Simulation summary

GW (G0W0@PBE) run on tetragonal InAlP2 [#115], +3% strain along [001], no Poisson relaxation finished: calculated band gap = 2.2 eV [experiment: Al0.5In0.5P (alloy, F-43m): smallest direct gap 2.69 eV (film, 5 K)]
hybrid DFT (HSE06) run on rhombohedral YNiAl4Sn2 [#166] finished: calculated band gap = 0.0 eV
DFT-PBEsol run on monoclinic Au8Ag3 [#12] finished: formation energy per atom = 0.0 eV per atom
DFT-PBEsol run on orthorhombic CsNpAgS3 [#63], +3.6% equibiaxial strain in (001), other strain components zero finished: density of electronic states g(E) within roughly 0.4 eV on either side of the Fermi level = 1.008 states/eV per atom, spin polarization ratio near the Fermi energy = 100 %, maximum local spin moment = 3.006 Bohr magnetons, strain energy E_s = 15.26 meV atom⁻¹, average in-plane stress (tensile positive) = 2.378 GPa
hybrid DFT (HSE06) run on orthorhombic TaCo2B4 [#71] finished: lowest q = 0 optical phonon frequency ν_opt (minus sign if imaginary) = 174.7 cm-1
DFT-PBEsol run on Sc4As2PSe [P4/mmm] finished: density of electronic states g(E) within roughly 0.2 eV on either side of the Fermi level = 0.221 states/eV per atom, polycrystalline shear modulus in the Voigt-Reuss-Hill approximation = 62.63 GPa, Young's modulus E in the Hill approximation = 154.6 GPa, elastic constant C11 = 223.7 GPa, elastic constant C12 = 33.80 GPa, elastic constant C13 = 33.70 GPa
DFT (r2SCAN) run on rhombohedral BaSrSbI [#160] finished: volume per atom = 43 Å3/atom
SCAN+rVV10 run on Si3ZrO8 [P-42m] (remark: doubtful: it relaxed to a cell whose proportions differ from the given one's by over 8%) finished: volume per atom = 10 Å3/atom
GAM run on tetragonal Sc3Cu4 [#139], +1.6% equibiaxial strain in (001), other strain components zero finished: magnetic moment per atom = 0.1 μB per atom
DFT (r2SCAN) run on rhombohedral Au3Cu2 [#166] finished: crystallographic density D_x = 15.46 g/cm^3, mean nearest-neighbour distance = 2.656 Å, lattice parameter along the a axis = 2.870 Å, unit-cell edge length c = 32.42 Å, average of the 12 shortest interatomic distances from the Au site = 2.820 Å
hybrid DFT (HSE06) run on monoclinic PbCdSn2Te4 [#10] finished: formation energy per atom = -0.3 eV per atom
DFT-PBEsol run on monoclinic copper germanium sulfide, (100) biaxial strain, ε = -1% (remark: doubtful: the gap is so narrow that the bands may be inverted) finished: CBM effective mass = 0.07 m₀
MACE-MPA-0 (machine-learned potential) run on TaNbMn2Ni4 [P4/mmm], +1% uniaxial strain along [001] finished: strain energy E_s = 0.671 meV atom⁻¹, uniaxial normal stress (compression negative) = 1.654 GPa
DFT (r2SCAN) run on orthorhombic Nb15Co [#65], under uniaxial strain of -0.8% in the [010] direction finished: lattice parameter along the a axis = 6.527 Å, b-axis length = 9.292 Å, unit-cell edge length c = 9.206 Å, crystallographic density D_x = 8.640 g/cm^3, mean nearest-neighbour distance = 2.789 Å, shortest Nb–X distance (X in the first shell) = 2.741 Å
hybrid DFT (HSE06) run on tetragonal BaZnBi2 [#139] finished: density of electronic states g(E) within roughly 0.2 eV on either side of the Fermi level = 0.097 states/eV per atom
DFT (r2SCAN) run on rhombohedral HfZrTi2N4 [#160], at p = 3 GPa finished: lattice parameter along the a axis = 3.106 Å, unit-cell edge length c = 30.37 Å, crystallographic density D_x = 8.273 g/cm^3, mean nearest-neighbour distance = 2.177 Å, shortest Ti–X distance (X in the first shell) = 2.139 Å, longest Ti–neighbour distance in the first coordination sphere = 2.181 Å